HgWO4 (C2/c) | r2SCAN+rVV10 | computed band gap 2.62 eV
LiLa4CoO8 (Cmmm) | PBE | density 6.82 g/cm³ | energy above competing phases 32 meV/atom | cohesive energy 6.30 eV/atom
MgRuVO6 (P-421m) | r2SCAN | largest altermagnetic splitting 0.32 eV | mean altermagnetic splitting 0.079 eV | lead of the best altermagnetic order over the best other -1.1 meV per magnetic atom
YPtAl (P213) | r2SCAN | formation energy -1.06 eV/atom
KPt4BAs2 (P4/mmm) | r2SCAN | magnetic moment 0.00 μB/atom
P2Br3Cl4 (R3) | r2SCAN+D4 | density 2.62 g/cm³ | energy above competing phases 57 meV/atom
ScTiCo2 (Fm-3m) | r2SCAN | density 6.10 g/cm³ | energy above competing phases 8 meV/atom | cohesive energy 4.88 eV/atom | states at Fermi level 0.36 per eV per atom
Ti4VAlTe2 (I4/mcm) | r2SCAN | volume 17.3 Å³/atom
IrCuB (Fddd) | r2SCAN | formation energy -0.20 eV/atom
ZrB6 (Pm-3m) | PBE | volume 9.5 Å³/atom
NaSr5Si2Bi (Imm2) | r2SCAN | computed band gap 0.79 eV
Na2BaTiSe4 (Fddd) | PBE | density 3.85 g/cm³ | energy above competing phases -3 meV/atom | cohesive energy 3.87 eV/atom
Ta5GeC4 (R-3m), no spin | r2SCAN | density 13.67 g/cm³ | cohesive energy 7.99 eV/atom | states at Fermi level 0.36 per eV per atom
K2SO4 (C2/m), no spin | PBE | formation energy -1.84 eV/atom [observed: K2SO4 (arcanite, Pnma): formation enthalpy -2.1288 eV/atom (298 K)]
LuYBi2 (R-3m) | r2SCAN+rVV10 | density 9.36 g/cm³ | energy above competing phases 1 meV/atom | cohesive energy 4.54 eV/atom | states at Fermi level 0.12 per eV per atom
MnCoIrSb (F-43m) | r2SCAN | magnetic moment 1.50 μB/atom
sodium fluoride (I4/mcm) | PBE | volume 17.6 Å³/atom [observed: NaF (Fm-3m): volume 12.44 Å³/atom (303 K, diffraction)]
TaRhSn (F-43m), start: r²SCAN | GW (G0W0@r2SCAN) | computed band gap 1.33 eV
cesium trichlorochromate(II) (Cc), transition: Néel | r2SCAN+U fit to orders, Monte Carlo | Néel temperature by the fit to orders 120 K [observed: CsCrCl3 (phase not stated): Néel temperature 16 K (neutron diffraction)]
CuMn(CO3)2 (P-1), start: HSE06 | G0W0@HSE06 | band gap by G0W0 from HSE06 4.31 eV | least direct gap within one spin by G0W0 from HSE06 4.37 eV | splitting of the conduction edge between the spins by G0W0 from HSE06 2.41 eV | splitting of the valence edge between the spins by G0W0 from HSE06 1.15 eV
NH4SnN2I3 (R3m) | r2SCAN | magnetic moment 0.00 μB/atom
Fe3Rh (Fm-3m) | r2SCAN | magnetic moment 2.40 μB/atom [observed: Fe0.75Rh0.25 (alloy): saturation moment per atom 2.39 μB (0 K)]
AcOCl (P4/nmm) | HSE06 | computed least direct gap 5.73 eV
CsLiMoP2 (I-4m2) | r2SCAN | density 4.06 g/cm³ | energy above competing phases 167 meV/atom | cohesive energy 3.44 eV/atom | states at Fermi level 0.45 per eV per atom